First-principles data

As2BeK4 [R-3m] by DFT (r2SCAN) => volume 34.3 Å³/atom; vs measured: volume = 34.33 Å³/atom (diffraction)
H5Hf2SiW2 [P4/nmm] by DFT (r2SCAN) => volume 9.8 Å³/atom